Calculated properties

formula, symmetry, system, method, remark, calculated energy band gap [eV], expt.
36H-SiC, P3m1, +1% biaxial strain in the (0001) plane, HSE06 hybrid DFT, -, 2.67, "unstrained SiC (6H, P63mc): band gap 3.0 eV (UV-Vis-NIR transmission)"
YCo2Al2, I4/mmm, -, PBEsol+DMFT, -, 0.00, -
InTaO₄ (indium orthotantalate), #63, -2.4% biaxial strain in the (001) plane, M06-SX, -, 5.04, -
Ge1 S4 Se6 Sn4, #156, -, HSE06+D3, -, 0.65, -
Fe1 Ga3 Rh2, #123, -, optB86b-vdW, -, 0.00, -
Ag5 O4 P1 Se1, #129, -, HSE06 hybrid DFT, -, 1.38, -
As4 Ba1 O16 Sr1 Zr2, #12, +2.4% shear strain between [010] and [001], revPBE0, -, 6.32, -
C2 Pb2 Ta3 Ti1, #156, -, r2SCAN meta-GGA, -, 0.00, -
N2 O1 Ta1 Y1, #46, -, DD-r²SCANH, -, 1.93, "N2 O1 Ta1 Y1 (alloy, Pnma): band gap 2.1 eV (diffuse reflectance)"
Bi2 O1 S2, #129, -, HSE06+D3(BJ), -, 1.22, "band gap 0.99 eV (tetragonal layered, CeOBiS2 type, powder, diffuse reflectance)"
ilmenite-type cadmium metastannate, -, +1% uniaxial strain along [11-20], HSE06 hybrid DFT, -, 2.80, "unstrained CdSnO3 (ilmenite, R-3): band gap 3.07 eV"
sinoite (disilicon dinitride oxide), -, -, HSE06 hybrid DFT, -, 6.62, -
C10H4Cl2N4Se4, P21/c, on the lattice of C10H4Cl2N4S4, B3PW91, -, 2.43, -
La2TaNbO8, C2, -1.6% biaxial strain in the (100) plane, DFT (PBEsol), -, 3.68, -
LaCuOTe (lanthanum copper oxytelluride), #129, -, DD-r²SCANH, -, 2.37, band gap 2.3 eV (ZrCuSiAs type)
Bi1 P1 Pd12 Y2, #139, -, DFT (PBEsol), -, 0.00, -
Y3Sc2In2N7, I4/mmm, -, HSE06 hybrid DFT, -, 1.36, -
Ti3NiTe6, R-3, -, HSE06 hybrid DFT, -, 0.00, -
1T-tantalum disulphide, #164, -1% uniaxial strain along [11-20], HSE06+D3(BJ), -, 0.00, -
Al1 C2 Ge1 Mo4, #187, -2.4% biaxial strain in the (10-10) plane, optB88-vdW, -, 0.00, -
SiCl₄ (silicon(IV) chloride), #217, -, LDA (VWN), -, 5.43, -
Hf3Ta3Si4, Amm2, on the lattice of Ti3Ta3Si4, MS1, -, 0.00, -
Cu1 I1 O6 Sr1, #163, -2% biaxial strain in the (0001) plane, PBEsol+DMFT, -, 2.38, -
Y2Cu2Ge, Cmmm, -, WC, -, 0.00, -
Ba1 Ge1 O6 Os1, #162, -, HSE06 hybrid DFT, -, 0.00, -
CdZn7S6Se2, P3m1, -, DFT (PBEsol), -, 1.32, -
Co₂B (dicobalt boride), #194, -, r2SCAN meta-GGA, -, 0.00, "Co2B (I4/mcm): band gap 0 eV (a metal, no gap)"
LiNbO3-type zinc metatitanate, -, +0.75% shear strain between [0001] and [1-100], r2SCAN meta-GGA, -, 3.23, unstrained ZnTiO3 (R-3): band gap 3.06 eV
Ca3 Ir2 O6, #167, -, HSE06 hybrid DFT, -, 2.74, -
Pt6Cu2Zn, Fmmm, on the lattice of Au6Cu2Zn, HSE12s, doubtful: it relaxed to a cell whose proportions differ from the given one's by over 8%, 0.00, -
Fe6CN2, P-31m, at 5 GPa, HSE06 hybrid DFT, -, 0.00, -
wurtzite-derived Mg₂PN₃, -, -2.4% biaxial strain in the (100) plane, HSE06 hybrid DFT, -, 5.33, "unstrained Mg2PN3 (Cmc21): band gap 5.0 eV (powder, diffuse reflectance)"